KNbS2 (P63/mmc): theory against experiment

Lattice constant a
- calculated, DFT-r2SCAN: 3.461 Å
- calculated, DFT-PBEsol: 3.419 Å
- expt.: 3.345 Å (diffraction)

Lattice constant c
- calculated, DFT-PBEsol: 15.43 Å
- calculated, DFT-r2SCAN: 15.54 Å
- expt.: 16.22 Å

Volume
- calculated, HSEsol: 19.25 Å³/atom
- calculated, PET-MAD-S 1.6 (machine-learned potential): 20.18 Å³/atom
- calculated, DFT (LDA): 18.86 Å³/atom
- calculated, r2SCAN+rVV10: 19.91 Å³/atom
- calculated, DFT-PBEsol: 19.52 Å³/atom
- calculated, DFT-HSE06: 19.88 Å³/atom
- calculated, DFT-PBE: 20.38 Å³/atom
- calculated, the RPA on the volume (on r2SCAN's orbitals): 19.88 Å³/atom
- calculated, rev-vdW-DF2: 19.9 Å³/atom
- calculated, HSE06+D3: 18.76 Å³/atom
- calculated, DFT-r2SCAN: 20.17 Å³/atom
- calculated, MACE-MPA-0 (machine-learned potential): 20.36 Å³/atom
- calculated, PET-OMAD-S (machine-learned potential): 19.52 Å³/atom
- calculated, PET-OMat-S+D3(BJ) (machine-learned potential): 19.72 Å³/atom
- expt.: 19.65 Å³/atom (diffraction)